With r2SCAN, we obtain for Ca2NdRuO6 in Pc, no. 7 (remark: 4f moments left out) a net spin moment of 0.0 Bohr magnetons per atom.
With r2SCAN, we obtain for TiVW2 in Fm-3m a net spin moment of 0.0 Bohr magnetons per atom.
Calculations on Ti6MnRu5 in Immm, no. 71 with r2SCAN yield a net spin moment of 0.0 Bohr magnetons per atom.
Calculations on Cs2CoPd2Se4 in Fmmm, no. 69 with HSE06 yield a net spin moment of 0.3 Bohr magnetons per atom.
Calculations on Y(NO3)3 in R3 with r2SCAN yield a net spin moment of 0.0 Bohr magnetons per atom.
With r2SCAN, we obtain for MoRu in Cmmm, no. 65 a net spin moment of 0.0 Bohr magnetons per atom.
With r2SCAN, we obtain for CaNbO4 in P21/c, no. 14 a net spin moment of 0.0 Bohr magnetons per atom.
Calculations on TbMgCo4 in F-43m with r2SCAN (remark: 4f moments left out) yield a net spin moment of 0.9 Bohr magnetons per atom. When it is measured, the saturation moment per atom is 0.4667 μB (powder, 10 K, saturation magnetization).
With r2SCAN, we obtain for LiNbO3-type zinc metastannate a net spin moment of 0.0 Bohr magnetons per atom.
Calculations on YFeSi3 in I4mm, no. 107 with r2SCAN yield a net spin moment of 0.0 Bohr magnetons per atom.
Calculations on CaFe2O4-type strontium indate with r²SCAN+rVV10 yield a net spin moment of 0.0 Bohr magnetons per atom.
Calculations on HfTaFe4 in P-3m1, no. 164 with r2SCAN yield a net spin moment of 1.3 Bohr magnetons per atom.
With r²SCAN+U, we obtain for FePO4 in Cmcm a net spin moment of 0.0 Bohr magnetons per atom.
Calculations on Sr4NiRe2O12 in R-3m, no. 166 with r2SCAN (remark: the magnetic order is undecided) yield a net spin moment of 0.0 Bohr magnetons per atom.
With r²SCAN+rVV10, we obtain for BaCuTeF in P21/m, no. 11 a net spin moment of 0.0 Bohr magnetons per atom.
With r2SCAN, we obtain for AcNbO4 in I41/a, no. 88 a net spin moment of 0.0 Bohr magnetons per atom.
With optB86b-vdW, we obtain for PdSe2I6 in P-1, no. 2 a net spin moment of 0.0 Bohr magnetons per atom.
With r2SCAN, we obtain for Fe3Pd4 in C2/m, no. 12 a net spin moment of 1.5 Bohr magnetons per atom.
With r²SCAN+rVV10, we obtain for RbAlBr6 in P1, no. 1 a net spin moment of 0.0 Bohr magnetons per atom.
Calculations on NdSb in Fm-3m with r2SCAN (remark: 4f moments left out) yield a net spin moment of 0.0 Bohr magnetons per atom. Experimentally, it has a saturation moment per atom of 1.405 μB (single crystal, in a saturating field, 1.8 K, high-field magnetization).
With r²SCAN+U+rVV10, we obtain for AgTiF6 in P-1, no. 2 a net spin moment of 0.0 Bohr magnetons per atom.
With r²SCAN+rVV10, we obtain for Ruddlesden-Popper Ba2PbO4 in I4/mmm a net spin moment of 0.0 Bohr magnetons per atom.
Calculations on Fe15Ir in Pm-3m, no. 221 with r2SCAN yield a net spin moment of 2.6 Bohr magnetons per atom.
With r²SCAN+rVV10, we obtain for AuInTe2 in I-42m a net spin moment of 0.0 Bohr magnetons per atom.